Simulation summary

Calculations on orthorhombic calcium silicon nitride with PBE0 yield a length of lattice vector a of 5.125 Å, a unit cell dimension b of 10.198 Å and a lattice parameter c of 14.757 Å. Measurements on it find a = 5.123, b = 10.207, c = 14.823 Å (150 K, X-ray diffraction, on the paper's own axes).

Calculations on orthorhombic germanium monosulfide with HSE06 yield a cell volume per atom of 22 Å³ per atom. Experiment gives it a volume of 20.48 Å³/atom (diffraction).

With r²SCANh, we obtain for Gd1 Rh2 Si2 (space group I4/mmm) a length of lattice vector a of 4.041 Å and a lattice parameter c of 9.990 Å. When it is measured, a = 4.042, c = 9.986 Å (ThCr2Si2-type tetragonal, powder X-ray diffraction).

With RPBE, we obtain for Mn2Mo3O8 (space group P63mc) a calculated energy gap of 0.9 eV.

With BLYP, we obtain for wolframite-type manganese molybdate (space group P2/c) (remark: in its own antiferromagnetic order) a net magnetization of 0.0 μB/atom.

Calculations on Tl4CdI6 (space group P4/mnc) with LDA yield a cell volume per atom of 33 Å³ per atom. As measured, it has a volume of 37.16 Å³/atom (293 K, diffraction).

Calculations on GdC2 (space group I4/mmm) with PBE0 yield a Gd spin moment of 6.96 μ_B.

With revPBE+D3, we obtain for PrFe4P12 (space group Im-3) an isotropic modulus of rigidity of 131 GPa, an isotropic Young's modulus of 317 GPa, a ν$_{iso}$ of 0.206, an elastic tensor component C$_{11}$ of 371 GPa, an elastic tensor component C$_{12}$ of 83.8 GPa and an elastic tensor component C$_{13}$ of 83.8 GPa.

Calculations on B20 iron germanide (space group P2$_{1}$3) with r²SCAN+D4 yield a formation energy of 0.1 eV per atom.

With r²SCAN0, we obtain for chalcopyrite AIS a calculated energy gap of 2.5 eV. Experiment gives it a band gap of 1.88 eV (chalcopyrite, 300 K, direct).

With optB88-vdW, we obtain for Pb2 Pd1 (space group I4/mcm) a formation energy of -0.2 eV per atom.

With PBEsol, harmonic, on the crystal relaxed again in that, we obtain for Ti$_{2}$AlC MAX phase (space group P6$_{3}$/mmc) (remark: without LO-TO splitting) a maximum zone-center phonon frequency (no LO-TO splitting) of 665 1/cm.

With PBE, we obtain for Ge3 V5 (space group I4/mcm) a formation energy of -0.4 eV per atom. Experiment gives it a formation enthalpy of -331.8 kJ/mol, or -0.4299 eV/atom (tetragonal, 298 K).

With PBE, we obtain for L21 Ru$_{2}$TiSn a cell volume per atom of 16 Å³ per atom.

With HSE06, we obtain for Cs1 Er1 Te3 Zn1 (space group Cmcm) a cell volume per atom of 37 Å³ per atom. Experiment gives it a volume of 35.01 Å³/atom (153 K, diffraction).

With vdW-DF3-opt2, we obtain for monazite lanthanum orthophosphate a cell volume per atom of 13 Å³ per atom. As measured, it has a volume of 12.79 Å³/atom (diffraction).

Calculations on Ru3 Sn7 (space group Im$\bar{3}$m) with HSE06, corrected for spin-orbit coupling yield a formation energy of -0.3 eV per atom.

Calculations on orthorhombic ruthenium sesquisilicide with optB88-vdW yield a length of lattice vector a of 11.184 Å, a unit cell dimension b of 9.020 Å and a lattice parameter c of 5.592 Å. In the lab, Ru2Si3 (Pbcn) shows a = 10.991, b = 8.905, c = 5.495 Å (diffraction, on the paper's own axes).

Calculations on Li2EuGeS4 (space group I-42m) with r²SCAN+D4 yield a cell volume per atom of 20 Å³ per atom.

Calculations on CdI2-type vanadium dichloride (space group P$\bar{3}$m1) with r2SCAN yield a calculated energy gap of 2.4 eV.

Calculations on KAl3(SO4)2(OH)6 (space group R-3m) with AM05 yield a calculated minimum direct energy gap of 6.17 eV.

Calculations on Gd1 H2 N1 O5 (space group P2$_{1}$) with PBEsol yield a cell volume per atom of 10 Å³ per atom. Experiment gives Gd1 H2 N1 O5 (P21) a volume of 10.11 Å³/atom (296 K, diffraction).

With HSE06, we obtain for chromium(II) orthosilicate (space group Fddd) (remark: in its own antiferromagnetic order) a net magnetization of 0.0 μB/atom.

Calculations on antifluorite Mg2Ge (space group Fm-3m) with LAK yield a cell volume per atom of 22 Å³ per atom.